Compound	Symmetry	Case	Functional	Average volume per atom [Å^3/atom]	experiment
SrAuIn2Ge	I4mm	-	OFR2	24.1	-
HfZr2N	C2	-	HSE06	17.9	-
CaY3	P-6m2	-	r2SCAN-L	34.6	-
rutile GeO2	P42/mnm	-1% uniaxial strain along [110]	rigid-ion Morse (force field)	9.3	unstrained GeO2 (P42/mnm): volume = 9.21 Å³/atom (diffraction)
ordered W0.5Mo0.5Ru	P4/mmm	-	r²SCAN	14.7	-
Ba2AuAs	Fm-3m	-	SCAN+rVV10	31.1	-
LaCuAlSi2	I-4m2	-	PBEsol	17.7	-
Zn2Hg4Se5Te	P3m1	-	SOGGA	27.3	-
Pb2SnS3	Immm	biaxially strained by +1.5% in the (010) plane	r²SCAN	26.7	-
Na2AgCl3	I4/mmm	-	r²SCAN	21.7	-
BeO (beryllium oxide)	F-43m	biaxially strained by +1.5% in the (001) plane	PBEsol	7.0	unstrained BeO (P63mc): volume = 6.90 Å³/atom (diffraction)
MgTiF6 (magnesium hexafluorotitanate)	C2/m	-	rev-vdW-DF2	13.9	-
carbon tetrafluoride phase II	-	external pressure of 1 GPa	PET-OMAD-S+D3(BJ) (machine-learned potential)	12.2	CF4 (C2/c) at ambient pressure: volume = 13.28 Å³/atom (diffraction)
Nb3V2Ge	Cmmm	-	PBEsol	15.5	-
In2Ga4AsP3Bi2	C2	-	r²SCAN	26.0	-
B2 CoGa	Pm-3m	external pressure of 3 GPa	HSE06	11.3	CoGa (Pm-3m) at ambient pressure: volume = 11.98 Å³/atom (diffraction)
ordered BeS0.5Se0.5	I-42d	-	PBEsol	15.6	-
YScCu2Ga2	P-3m1	-	vdW-DF3-opt1	17.3	-
TiRu2RhAl2	P2/m	-	r2SCAN+D3(BJ)-ATM	13.5	-
MgAl2Se4	I-42m	-1.5% biaxial strain in the (001) plane	r2SCAN+D3(BJ)	24.4	-
Sn2TiSe4Te2	C2/m	external pressure of 1.5 GPa	HSE06+D3(BJ)	24.1	-
wurtzite InSb	P63mc	-	PET-OMat-S (machine-learned potential)	36.5	InSb (F-43m): volume = 33.98 Å³/atom (diffraction)
2H delafossite silver aluminate	-	uniaxially strained by +3% along [0001]	LDA	10.9	unstrained AgAlO2 (P63/mmc): volume = 11.09 Å³/atom (diffraction)
IrIn6	P4/mmm	-	HSE06	24.0	-
γ-triphosphorus pentanitride	-	-	PET-OMat-S (machine-learned potential)	9.7	volume = 9.25 Å³/atom (diffraction)
Ti2GaGe3	Amm2	biaxially strained by +1.6% in the (001) plane	HSE06	16.1	-
HfS	I41md	-2% biaxial strain in the (001) plane	MACE-MPA-0+D3(BJ) (machine-learned potential)	16.5	-
HfSiCSn	P3m1	-	HSE06	18.7	-
PdGe	P213	-	HSE06	15.6	PdGe (Pnma): volume = 15.75 Å³/atom (diffraction)
Co4CuAgAl2	Cmmm	biaxially strained by +3% in the (001) plane	EAM (force field)	14.0	-
Al5P2As2Sb	Imm2	at 6 GPa	r²SCAN	21.6	-
Li3ReO4	I-42m	-	r²SCAN	10.8	-